At the PET-OMAD-S (machine-learned potential) level, SnSi2O6 (No. 5) (+1.5% biaxial strain in the (001) plane, other dimensions held) shows a strain energy E_s of 1.120 meV/atom and an average in-plane stress (tensile positive) of 0.828 GPa.

At the GFN1-xTB (tight binding) level, GeSi5C6 (No. 156) (remark: without LO-TO splitting) shows an ω_max(Γ) of 771 cm^-1.

According to PBE, Mg2GaAl3O8 (No. 12) (-2.4% biaxial strain in the (100) plane) has a strain energy E_s of 11.63 meV/atom and an average in-plane stress (tensile positive) of -7.991 GPa.

At the LDA level, SrBaHfZrO6 (No. 123) (remark: doubtful: it includes the strain energy of another functional's geometry) shows an E_f of -3.7 eV/atom.

At the Buckingham (force field) level, TiO2 (No. 154) (+0.8% biaxial strain in the (0001) plane) shows a volume of 21 A^3/atom. Experiment gives unstrained TiO2 (P42/mnm) a volume of 10.41 Å³/atom (diffraction).

According to r2SCAN, Hf8Al2C3N3 (No. 164) has a calculated bandgap energy of 0.0 eV.

According to HSE06@PBE, Ga6P4SbAs (Pm) (-2.4% biaxial strain in the (001) plane) has a calculated bandgap energy of 1.0 eV.

At the PBEsol level, Au (No. 225) shows a volume of 17 A^3/atom. Experiment gives it a volume of 16.96 Å³/atom (diffraction).

At the r2SCAN level, Re3MoO12 (Im-3m) (remark: doubtful) shows a D(E) averaged from about 0.4 eV below to about 0.4 eV above E_F of 0.198 states/eV per atom.

According to PBE+D3(BJ), InGaAl2N4 (No. 121) (+6.75% shear strain between [100] and [001]) has a strain energy E_s of 22.70 meV/atom and a σ_shear of 9.026 GPa.

At the PBEsol level, WMoO6 (Cmm2) (started as Cmm2 (form 1)) shows a volume of 14 A^3/atom.

At the LDA level, SnSi2Ge3 (P3m1) shows a unit-cell parameter a of 4.017 angstrom, a unit-cell parameter c of 9.863 angstrom, a ρ of 4.732 g/cc, a ⟨d_NN⟩ of 2.412 angstrom, a shortest Ge nearest-neighbour distance of 2.364 angstrom and a largest Ge–ligand distance in the first coordination shell of 2.615 angstrom.

At the PBE level, Ba2TiSnO6 (No. 123) (-3% biaxial strain in the (001) plane, other dimensions held) shows a calculated bandgap energy of 2.8 eV.

According to LDA, TiNb3Ir8 (No. 115) has a calculated bandgap energy of 0.0 eV.

At the PBE level, TaTi3Si4 (Pmmm) (+1.5% biaxial strain in the (001) plane) shows a calculated bandgap energy of 0.0 eV.

At the PBE level, ordered Sn0.5Si0.5O2 (No. 65) (+1% uniaxial strain along [001]) shows a static dielectric constant of 15.

According to r2SCAN, Nb2TaCo3 (No. 8) has a D(E) averaged from about 0.4 eV below to about 0.4 eV above E_F of 0.941 states/eV per atom.

At the PBEsol level, rock-salt SnSe (Fm-3m) (-0.8% biaxial strain in the (001) plane) shows a volume of 26 A^3/atom. As measured, unstrained SnSe (Fm-3m) has a volume of 27.27 Å³/atom (diffraction).

At the PBEsol level, VZn2Ge (No. 123) (on the lattice of HfZn2Ge) shows a net magnetization of 0.3 μB/atom.

At the PBEsol level, Cs2AgYCl6 (No. 225) (on the lattice of Cs2NaYCl6) shows a static dielectric constant of 13.

At the PW91 level, MoSi4C5 (No. 156) shows a D(E) averaged from about 0.2 eV below to about 0.2 eV above E_F of 0.158 states/eV per atom.

According to GFN1-xTB (tight binding), Ga6InAlN8 (P-42m) has a volume of 13 A^3/atom.

At the SevenNet-l3i5 (machine-learned potential) level, TaVN2 (No. 25) (remark: without LO-TO splitting) shows an ω_max(Γ) of 626 cm^-1.

According to LDA, Ru2NiAl3 (No. 47) has a D(E) averaged from about 0.4 eV below to about 0.4 eV above E_F of 0.349 states/eV per atom.

According to HSE06, cadmoselite (CdSe) has a calculated minimum vertical band gap of 1.477 eV. In experiments on CdSe (P63mc), the band gap is 1.73 eV (wurtzite).

At the MACE-MPA-0 (machine-learned potential) level, ordered Sn0.125Si0.875 (No. 215) (-1% biaxial strain in the (001) plane) (remark: without LO-TO splitting) shows an ω_max(Γ) of 426 cm^-1.

According to revTPSS, Cd6HgTe7 (R3m) has an electron effective mass m* of 0.04 m_0.

According to PBE, PbSi7C8 (No. 156) (-1% uniaxial strain along [0001]) has a volume of 11 A^3/atom.

At the PBE+U level, Ba2SrV6O15 (No. 5) shows a unit-cell parameter a of 17.05 angstrom, a unit-cell parameter b of 4.013 angstrom, a unit-cell parameter c of 9.107 angstrom and a conventional unit cell angle β of 104.1 degrees.

At the PBEsol level, a 2D sheet of PtSe2 shows a softest optical mode frequency at q = 0 (negative if unstable) of 178.7 cm^-1.

According to WC, CoAl3 (No. 221) (+2.4% uniaxial strain along [111]) (remark: doubtful) has a mean magnitude of the group velocity on the Fermi surface of 5.461 10⁵ m/s.

According to AM05, WC-type NbN (No. 187) has a volume of 11 A^3/atom. Experiment gives NbN (P-6m2) a volume of 10.44 Å³/atom (diffraction).